When AsGa2In2P3 (R3m, No. 160) is calculated with HSE06, the theoretical minimum direct band gap is 0.766 eV.
When Ba2CuFO2 (R-3m, No. 166) (+2% biaxial strain in the (0001) plane) is calculated with RS-DDH, the theoretical minimum direct band gap is 4.734 eV.
We ran HSE06 on TlNaCu2Se2 (P-3m1) (on the lattice of KNaCu2Se2) and found that its theoretical minimum direct band gap is 1.173 eV.
We ran HSE12 on BeCdSe2 (Cm) (at 1 GPa) and found that its theoretical minimum direct band gap is 2.818 eV.
When Mg3SSe2 (Immm, No. 71) (+2% biaxial strain in the (001) plane, other dimensions held) is calculated with HSE06, the theoretical minimum direct band gap is 2.911 eV.
When LiTaSe3 (R3c) is calculated with r2SCAN+D3(BJ)-ATM (remark: doubtful: the cells may differ in a second way, such as a distortion that only some of them made, so their differences needn't come from the stated change), the theoretical minimum direct band gap is 1.044 eV.
When CdS3Te2Zn4 (R3m, No. 160) (+1.5% biaxial strain in the (11-20) plane, other dimensions held) is calculated with HISS, the theoretical minimum direct band gap is 1.532 eV, the E_strain is 4.907 meV/atom and the direction-averaged in-plane stress σ_ip (positive for tension) is 2.103 GPa.
When MgZn3Se2Te2 (Pm) is calculated with PBEsol, the theoretical minimum direct band gap is 0.892 eV.
When CaS4Sr3 (Cmmm, No. 65) is calculated with HSE06, the theoretical minimum direct band gap is 3.445 eV.
We ran HSE06 on O6PtSrTe (P312, No. 149) (-3% biaxial strain in the (0001) plane) and found that its theoretical minimum direct band gap is 4.486 eV.
When Be2Hg2S5Zn (I-4m2, No. 119) is calculated with HSE06, the theoretical minimum direct band gap is 2.083 eV.
When Ag2BaGeSSe3 (P1, No. 1) (+2% uniaxial strain along [100], other dimensions held) is calculated with evGW0@r2SCAN, the theoretical minimum direct band gap is 1.714 eV.
When silicon (C2/m, No. 12) (+1.5% biaxial strain in the (001) plane) is calculated with B3LYP, the theoretical minimum direct band gap is 1.561 eV. In the lab, unstrained Si (Fd-3m) shows a smallest direct gap of 3.5 eV (approximate value).
We ran GW (G0W0 from r2SCAN) on Br3Ca (P-1, No. 2) and found that its theoretical minimum direct band gap is 4.252 eV.
We ran PBEsol on As2CdO6Pb (R3, No. 146) (on the lattice of CdSb2PbO6) and found that its theoretical minimum direct band gap is 1.418 eV.
When AlLuMgO4 (Imma, No. 74) (+2% uniaxial strain along [010]) is calculated with r2SCAN+D3(BJ)-ATM, the theoretical minimum direct band gap is 3.725 eV.
When cesium hexachlorozirconate (P-3m1, No. 164) (+1% uniaxial strain along [1-100]) is calculated with PBEsol, the theoretical minimum direct band gap is 3.645 eV. Measurements on Cs2ZrCl6 (Fm-3m) find an optical gap of 4.77 eV (nanostructure, UV-visible absorption onset).
When HgGa2SeTe3 (P1) is calculated with LDA, the theoretical minimum direct band gap is 0.623 eV.
When Hf2N2Te (Immm) is calculated with HSE06, the theoretical minimum direct band gap is 1.566 eV.
We ran HSEsol on Sc2GaN3 (Immm) and found that its theoretical minimum direct band gap is 2.806 eV.
We ran HISS on CdO3SnZn (P-3m1, No. 164) and found that its theoretical minimum direct band gap is 2.412 eV, its Hill shear modulus is 31.97 GPa, its Hill Young's modulus E_H is 89.43 GPa, its elastic stiffness c11 is 173.6 GPa, its elastic stiffness c12 is 136.5 GPa and its elastic stiffness c13 is 113.5 GPa.
We ran r²SCAN on N2NaTa (R-3m, No. 166) (at 7.5 GPa) and found that its theoretical minimum direct band gap is 2.239 eV.
We ran r2SCAN50+SOC on AgGaMg2O4 (I-42m, No. 121) and found that its theoretical minimum direct band gap is 6.139 eV.
We ran HSE06 on MgHg2SeTe2 (P3m1) (on the lattice of CdHg2SeTe2) and found that its theoretical minimum direct band gap is 0.282 eV.
When CsIO3 (R3m, No. 160) is calculated with HSEsol, the theoretical minimum direct band gap is 4.458 eV. Measurements on it find a band gap of 4.2 eV (powder).
We ran PBEsol0 on As3In5N2 (I-4m2, No. 119) and found that its theoretical minimum direct band gap is 0.343 eV.
We ran HSE06 on BeCN2 (I-4m2) (+2% uniaxial strain along [001]) and found that its theoretical minimum direct band gap is 5.251 eV.
We ran HSE06 on AgBiF4 (P4/mmm, No. 123) and found that its theoretical minimum direct band gap is 3.912 eV.
We ran HISS on HfNiS4Zr (Cm, No. 8) (+1% biaxial strain in the (001) plane) and found that its theoretical minimum direct band gap is 1.241 eV, its E_strain is 1.932 meV/atom and its direction-averaged in-plane stress σ_ip (positive for tension) is 1.595 GPa.
We ran PBEsol on RbCaSbI6 (P312) (-0.75% biaxial strain in the (0001) plane) and found that its theoretical minimum direct band gap is 2.573 eV.
When Al3In2P5 (I-4m2, No. 119) (on the lattice of In2Al3As5) is calculated with PBEsol, the theoretical minimum direct band gap is 1.175 eV.
When Cl3GeNa (R3c, No. 161) (+2.25% biaxial strain in the (0001) plane) is calculated with DD-r2SCANH, the theoretical minimum direct band gap is 6.814 eV.